First-principles data

PBEsol+D3 predicts that AgAuAl2S4 (No. 82) has a transverse speed of sound in a polycrystal of 1.686 km/s and an elastic Debye temperature of 209.1 K.
HSEsol predicts that Si2SnGe (No. 9) (uniaxially strained by +2% along [001]) has a calculated band gap of 0.9 eV.
HLE16 gives AlGeSe (No. 166) a hole mass (harmonic mean over directions) of 0.219 m_e.
SCAN predicts that chalcopyrite CuBS2 (uniaxially strained by +0.5% along [110]) has a calculated band gap of 2.0 eV. Experiment gives unstrained CuBS2 (I-42d) a band gap of 3.61 eV (powder, UV-Vis diffuse reflectance).
r²SCAN predicts that La2C2SO (No. 8) (remark: doubtful: the cell and its end members may not have kept one structure) has an energy of mixing from LaCO and LaCS in the C2/m structure of 136.6 meV/atom.
vdW-DF-cx predicts that Ta3Ru (No. 123) has a volume of 17 Å³/atom.
r²SCAN predicts that Ta2AuGa (No. 35) has a density of states within about 0.2 eV of the Fermi level of 0.445 states/eV per atom, a mean Fermi velocity of 4.578 10⁵ m/s, a Drude plasma energy (mean over directions) of 4.357 eV and a resistivity times mean free path, ρλ (mean over directions) of 16.07 10⁻¹⁶ Ω m².
revPBE0 predicts that Li2Zn2PSb (No. 160) has a calculated band gap of 1.5 eV.
HSE gives Pb6Se3S2 (C2/m) a formation energy of -0.4 eV/atom.
GLLB-SC gives TiZr2S3Se3 (P3m1) a hole mass (harmonic mean over directions) of 0.276 m_e.
HSE predicts that GdSF (P4/nmm) has a formation energy of -3.2 eV/atom.
DFT-LDA gives MgCdZn3O5 (No. 44) a formation energy of -1.8 eV/atom.
r²SCAN predicts that zircon-type scandium vanadate (No. 141) (remark: without LO-TO splitting) has a highest zone-center phonon of 938 cm-1. In the lab, ScVO4 (I41/amd) shows a highest zone-centre phonon of 914.2 cm⁻¹ (powder, Raman).
GGA-PBEsol predicts that TiCrN (No. 129) has a formation energy of -1.3 eV/atom.
GGA-PBEsol gives TlMnF6 (No. 148) (in the TlCoF6 lattice) a magnetic moment of 0.3 μB/atom.
r²SCAN predicts that TiW2Ir (P42/mmc) has a volume of 15 Å³/atom.